Task: estimate the SevenNet-0 (machine-learned potential) result for CsKNbVN₄ in F4̄3m (1/1 superlattice).
Answer: Poisson's ratio (Hill average) 0.400, longitudinal speed of sound in a polycrystal 6.046 km/s, transverse speed of sound in a polycrystal 2.465 km/s and elastic Debye temperature 304.9 K

Q: What does vdW-DF2 give for C15 ZrV₂?
A: The Poisson's ratio (Hill average) is 0.468, the longitudinal speed of sound in a polycrystal is 4.797 km/s, the transverse speed of sound in a polycrystal is 1.169 km/s and the elastic Debye temperature is 153.0 K.
When it is measured, the Debye temperature is 219 K (Laves phase, calorimetric).

Q: What does r2SCAN meta-GGA give for rocksalt InP in Fm3̄m?
A: The Poisson's ratio (Hill average) is 0.290, the longitudinal speed of sound in a polycrystal is 4.897 km/s, the transverse speed of sound in a polycrystal is 2.665 km/s and the elastic Debye temperature is 322.0 K.
When InP (F-43m) is measured, the Debye temperature is 425 K. When InP (zincblende, F-43m) is measured, the Poisson's ratio is 0.369 (single crystal, 300 K, stress and transverse strain within {111} plane, from measured elastic constants, ultrasonic wave velocities), the longitudinal speed of sound is 5.13 km/s (300 K) and the transverse speed of sound is 3.103 km/s (300 K, one of two shear modes).

Task: estimate the PET-MAD-S 1.6 (machine-learned potential) result for Ca3MgC in Pm-3m.
Answer: Poisson's ratio (Hill average) 0.234, longitudinal speed of sound in a polycrystal 5.645 km/s, transverse speed of sound in a polycrystal 3.327 km/s and elastic Debye temperature 363.6 K

Task: estimate the r2SCAN meta-GGA result for CaF2-type PtAl₂.
Answer: Poisson's ratio (Hill average) 0.358, longitudinal speed of sound in a polycrystal 5.001 km/s, transverse speed of sound in a polycrystal 2.349 km/s and elastic Debye temperature 305.2 K

Q: What does MACE-MPA-0 (machine-learned potential) give for MgNbFe₂ in Fm3̄m?
A: The Poisson's ratio (Hill average) is 0.293, the longitudinal speed of sound in a polycrystal is 6.188 km/s, the transverse speed of sound in a polycrystal is 3.345 km/s and the elastic Debye temperature is 458.6 K.

Q: What does DFT (PBEsol) give for purple gold (AuAl₂)?
A: The Poisson's ratio (Hill average) is 0.338, the longitudinal speed of sound in a polycrystal is 4.713 km/s, the transverse speed of sound in a polycrystal is 2.332 km/s and the elastic Debye temperature is 297.3 K.
In the lab, AuAl2 (Fm-3m) shows a Debye temperature of 192 K (from 197Au recoil-free fraction, Mössbauer recoil-free fraction).

Task: estimate the vdW-DF-cx result for rocksalt ScN.
Answer: Poisson's ratio (Hill average) 0.184, longitudinal speed of sound in a polycrystal 9.947 km/s, transverse speed of sound in a polycrystal 6.188 km/s and elastic Debye temperature 906.3 K
Experiment gives it a Debye temperature of 721 K.

Task: estimate the vdW-DF3-opt1 result for C15 TaV2 in Fd-3m.
Answer: Poisson's ratio (Hill average) 0.414, longitudinal speed of sound in a polycrystal 4.956 km/s, transverse speed of sound in a polycrystal 1.898 km/s and elastic Debye temperature 262.1 K
In the lab, it shows a Poisson's ratio of 0.375 (300 K, resonant ultrasound spectroscopy) and a Debye temperature of 295 K (polycrystal, from elastic constants, resonant ultrasound spectroscopy).